{"formula": "platinum telluride PtTe₅", "case": "(100) surface slab, roughly 10 Å in thickness, outermost Te sites occupied by S", "xc": "HSE12s+SOC", "density of states within about 0.2 eV of the Fermi level [states/eV per atom]": 0.317}
{"formula": "orthorhombic RuB₂", "xc": "DFT (r2SCAN)", "calculated band gap [eV]": 0.00, "expt.": "band gap 0 eV (a metal, no gap)"}
{"formula": "Hf2TaSe3Te3", "sg": "P1", "xc": "HSE06+D3(BJ)", "density of states within about 0.4 eV of the Fermi level [states/eV per atom]": 0.307}
{"formula": "Y3Te2Se", "sg": "I4/mmm", "xc": "r²SCAN+SOC", "calculated band gap [eV]": 0.00}